DFT results

[Eliashberg theory (on r²SCAN's linear response, with PBEsol's spin-orbit correction)] hafnium tantalum phosphide (HfTa2P) (Cmcm): r2SCAN electronic specific heat coefficient γ, including any spin-orbit correction = 4.81 mJ/(mol K²), T_c (anisotropic Eliashberg, r2SCAN, any SOC correction included) = 0.0 K, electron-phonon coupling parameter λ_el-ph = 0.28, superconducting T_c within the isotropic approximation to Eliashberg theory = 0.0 K, λ_ep⟨(ħω)²⟩ in r²SCAN, including any correction for spin–orbit coupling = 118 meV², logarithmic moment ω_log of the Eliashberg spectral function at the r2SCAN level, after any spin-orbit correction = 16.5 meV
[r2SCAN meta-GGA] thallium silver tin telluride (Tl2Ag2SnTe4) (P2/c): shear elastic modulus = 7 GPa, Young's modulus = 18 GPa
[r²SCAN+rVV10] Be2GeSiN4 (I-4): net magnetic moment μ = 0.00 μB per atom
[Boltzmann equation in r²SCAN+rVV10, with Ca's mass set to 87.6] Sr2Ca2Sb2O (I4/mmm), temperature: 300, mass of: Ca, mass: 87.6: relative coherence contribution to the lattice thermal conductivity at room temperature (BTE, r2SCAN, one element's mass changed) = 3.59 %, four-phonon scattering fraction for heat-carrying modes at room temperature from the Boltzmann transport equation with r2SCAN and an altered atomic mass for one element = 22.0 %, Λ_50 at room temperature (phonon BTE, r2SCAN, mass of one element changed) = 18.9 nm, κ_L along a at room temperature (BTE, r2SCAN, one element's mass modified) = 5.12 W m-1 K-1, b-axis lattice thermal conductivity at room temperature (BTE, r2SCAN) with the atomic mass of one element changed = 5.12 W m-1 K-1, phonon thermal conductivity in the c direction at room temperature from the BTE with r2SCAN force constants and one element assigned a different mass = 1.77 W m-1 K-1
[r2SCAN meta-GGA] Hf3Al2 intermetallic (P4_2/mnm): theoretical density = 10.00 g/cm^3, energy relative to competing phases = 37 meV atom⁻¹, atomization energy per atom = 5.63 eV per atom, density of states at the Fermi energy = 0.92 per eV per atom; vs experiment: density 9.941 g/cm³ (X-ray)
[r2SCAN meta-GGA] Sc2Ni3Be intermetallic (P6_3/mmc): K_0 = 138 GPa
[r²SCAN+rVV10] ZnTe (F-43m): cell volume per atom = 28.2 Å^3/atom; vs experiment: volume 28.22 Å³/atom (diffraction)
[r2SCAN meta-GGA] Mn3Co4Al intermetallic (I4/mmm): max. atomic moment = 3.01 μ_B, J_s = 1.54 T, Fermi-level spin polarization magnitude = 89 %, ferromagnetic stabilization energy relative to the lowest competing magnetic order = 95 meV per magnetic atom
[HSE06 hybrid DFT] Zn2GeSe4 (I-4): computed smallest direct band-gap energy E_g,dir = 2.04 eV, computed band gap including spin-orbit coupling = 1.90 eV, theoretical density = 5.09 g/cm^3, energy relative to competing phases = 28 meV atom⁻¹
[r²SCAN+rVV10] Hg3WO6 (P-1): theoretical density = 9.74 g/cm^3, energy relative to competing phases = 64 meV atom⁻¹, atomization energy per atom = 3.93 eV per atom
[r2SCAN meta-GGA] NiGaSn intermetallic (F-43m), (331) surface, spin-paired calculation: surface energy σ = 1.07 J/m2
[r²SCAN, Reuss's bound at 300 K] EuGaSn intermetallic (P6_3/mmc): B_R (300 K, r2SCAN) = 42.2 GPa
[an optimally tuned hybrid (PBE-based)] beta-trilithium phosphate (Pmn2_1): computed optimally tuned hybrid-functional separation between the lowest direct gap and the fundamental gap = 0.13 eV, optimally tuned α_SR = 38.3 %, WF spread Ω for the orbital used to tune the hybrid = 1.81 Å²
[r2SCAN meta-GGA] calcium nickel silicide (CaNi5Si2) (Immm): net magnetic moment μ = 0.00 μB per atom
[HSE06 hybrid DFT] Sn3SiO8 (P3221): computed bandgap = 3.88 eV
[HSEsol] In2GeTe (I-42d): enthalpy of formation = -0.20 eV per atom
[r2SCAN meta-GGA] 9R-barium germanate: lattice thermal conductivity κ_a at room temperature from r2SCAN BTE calculations = 5.05 W m-1 K-1, lattice thermal conductivity along the b axis at room temperature (BTE, r2SCAN) = 5.05 W m-1 K-1, κ_ph ∥ c (300 K, BTE, r2SCAN) = 5.18 W m-1 K-1, Λ_50 at room temperature (phonon BTE, r2SCAN) = 30.4 nm, lattice contribution to the thermal conductivity at room temperature (directional average, single isotope per element, r2SCAN + BTE) = 5.13 W m-1 K-1, τ_4ph⁻¹/τ_tot⁻¹ for heat-carrying modes (r2SCAN-BTE, T = 300 K) = 6.3 %
[r2SCAN meta-GGA] CrP (chromium monophosphide) (Pnma): max. atomic moment = 2.33 μ_B, J_s = 0.00 T, Fermi-level spin polarization magnitude = 0.00 %, ferromagnetic stabilization energy relative to the lowest competing magnetic order = -73 meV per magnetic atom
[HSE06 hybrid DFT] rubidium chromium oxide (Rb2CrO3) (C2/c): computed bandgap = 3.44 eV
[r²SCAN+rVV10] zinc indium sulfide (Zn3In2S6) (R3): theoretical density = 4.23 g/cm^3, energy relative to competing phases = 41 meV atom⁻¹, atomization energy per atom = 3.47 eV per atom; vs experiment: Zn3In2S6 (hexagonal): density 4.23 g/cm³
[r2SCAN meta-GGA] Ce4Ge5Si2 (P2/m): cell volume per atom = 22.5 Å^3/atom
[HSE06 hybrid DFT] tin telluride (Sn2Te3) (Pnma): computed smallest direct band-gap energy E_g,dir = 0.34 eV
[r2SCAN meta-GGA] zinc tantalum oxide (Zn3Ta2O8) (C2/c), (110) surface: VBM depth below vacuum = 7.49 eV
[r2SCAN meta-GGA] scheelite-type hafnium germanate: ion-clamped dielectric constant = 4.34, frequency of the softest optical mode at the Brillouin-zone center = 144 cm^-1, highest zone-centre vibrational frequency including the LO shift = 830 cm^-1, average frequency ω_avg of the polar lattice vibrations = 250 cm^-1, smallest principal static dielectric constant = 13.9